Simulation summary

TiSn$_{3}$S$_{2}$Se$_{6}$ in Cm, no. 8
functional: rVV10
average volume per atom: 25 A^3/atom

ordered WTe$_{0.25}$S$_{1.75}$ in Pm, no. 6
functional: rVV10
average volume per atom: 20 A^3/atom

Ba$_{2}$SrAl$_{2}$As$_{4}$ in C2/m, no. 12
functional: DFT-HSE06
average volume per atom: 28 A^3/atom

Ba$_{2}$SrWO$_{6}$ in C2/m, no. 12
functional: PET-OMAD-S (machine-learned potential)
average volume per atom: 16 A^3/atom

La$_{4}$Au$_{6}$CuAgAl$_{8}$ in I$\bar{4}$2m, no. 121
functional: SevenNet-0 (machine-learned potential)
average volume per atom: 21 A^3/atom

AlZrTaO6 in P42nm
functional: DFT-PBEsol
average volume per atom: 11 A^3/atom

Ti4Ru8SnGe3 in Pm-3m
functional: PET-MAD-S 1.6 (machine-learned potential)
average volume per atom: 14 A^3/atom

HAlSeO$_{5}$ in C2/c, no. 15
functional: SevenNet-0+D3(BJ) (machine-learned potential)
average volume per atom: 11 A^3/atom

BaLaAsSe in R3m
functional: MACE-MPA-0 (machine-learned potential)
average volume per atom: 33 A^3/atom

Rb2K4SbBi in Amm2
functional: DFT-PBEsol
average volume per atom: 45 A^3/atom

In$_{3}$Al$_{2}$P$_{3}$Sb$_{2}$ in Imm2, no. 44
functional: DFT-r2SCAN
average volume per atom: 27 A^3/atom

Pt6CoAl2 in Fmmm
functional: EAM (force field)
average volume per atom: 15 A^3/atom

CaLa2Ni2 in Cmmm
functional: DFT-PBEsol
average volume per atom: 25 A^3/atom

Zr$_{5}$In in Cmmm, no. 65
functional: MACE-MPA-0 (machine-learned potential)
average volume per atom: 23 A^3/atom

Ca$_{2}$Pd$_{3}$Pt$_{3}$Al$_{4}$ in Cmmm, no. 65
functional: DFT (LDA)
average volume per atom: 17 A^3/atom

Hf$_{4}$Ga$_{2}$S in P$\bar{1}$, no. 2
functional: PET-OMAD-S (machine-learned potential)
average volume per atom: 18 A^3/atom

platinum disulfide in C2/m, no. 12
functional: rev-vdW-DF2
average volume per atom: 19 A^3/atom
measured: PtS2 (P-3m1): volume = 18.26 Å³/atom (diffraction)

Y2Ni7 in R-3m
functional: DFT-PBEsol
average volume per atom: 14 A^3/atom

ZnCd$_{3}$Si$_{4}$As$_{8}$ in C2, no. 5
functional: DFT-HSE06
average volume per atom: 23 A^3/atom

BaPtGa in P4/nmm
functional: SevenNet-l3i5 (machine-learned potential)
average volume per atom: 25 A^3/atom

MoCo8 in I4/mmm
functional: DFT-r2SCAN
remark: doubtful
average volume per atom: 11 A^3/atom

SnGeBi2Se5 in Cm
functional: DFT-HSE06
average volume per atom: 29 A^3/atom

HfVSnS6 in Cm
functional: r2SCAN+D3(BJ)
average volume per atom: 21 A^3/atom

Ga$_{4}$As$_{2}$PBi in P$\bar{4}$2m, no. 111
functional: DFT (LDA)
average volume per atom: 24 A^3/atom

BiSbSeTe2 in R-3m
functional: rVV10
average volume per atom: 33 A^3/atom

TiNbGe in P$\bar{6}$2m, no. 189
functional: MACE-MPA-0 (machine-learned potential)
average volume per atom: 16 A^3/atom

Ir$_{4}$NiPd$_{4}$ in Imm2, no. 44
functional: r2SCAN+rVV10
average volume per atom: 14 A^3/atom

post-perovskite magnesium metagermanate in Cmcm, no. 63
functional: rigid-ion Morse (force field)
average volume per atom: 9 A^3/atom
measured: MgGeO3 (C2/c): volume = 10.88 Å³/atom (293 K, diffraction)

Ga$_{4}$P$_{2}$NSb in Cm, no. 8
functional: DFT-r2SCAN
average volume per atom: 20 A^3/atom

BaVN3 in Cmcm
functional: DFT-PBEsol
average volume per atom: 15 A^3/atom

TiV$_{4}$Pt$_{5}$ in P4/mmm, no. 123
functional: DFT-PBEsol
average volume per atom: 14 A^3/atom

Ge$_{2}$SeO$_{3}$ in P2$_{1}$, no. 4
functional: DFT-r2SCAN
average volume per atom: 18 A^3/atom